[r²SCAN] NiSbS (Pmn21, orthorhombic): Ni-site μ_spin magnitude (incl. SOC) = 0.49 μB, total spin moment (SOC included) = 0.57 μB per formula unit
[r²SCAN] La5Ga3 (P4/ncc, tetragonal): V/N = 30.1 Å³ per atom [expt.: volume 30.02 Å³/atom (diffraction)]
[r2SCAN+U] CsNpTaO6 (Imma): formation energy from the elements = -2.97 eV/atom
[r2SCAN+U] NaPbFeO4 (Pmc21, orthorhombic): computed band gap = 1.17 eV
[r2SCAN+rVV10] Y8Sn3BiTe4 (R-3m, rhombohedral): formation energy from the elements = -1.33 eV/atom
[r2SCAN+rVV10] C8H10N4O2 (P21/c, monoclinic): energy separation ΔE to the next valence band = 0.00 eV
[r2SCAN+U] Na2SrUF8 (I-4m2): E_VBM − E_VBM(opposite spin) = 3.20 eV, onset of opposite-spin states above the bottom of the conduction band = 1.06 eV
[r2SCAN+rVV10] Fr3TcO3 (P21/m): electron effective mass along [010] = 0.58 m₀, electron effective mass along a direction 18° from [001] = 0.60 m₀, electron eff. mass (18° off the (100) normal) = 0.84 m₀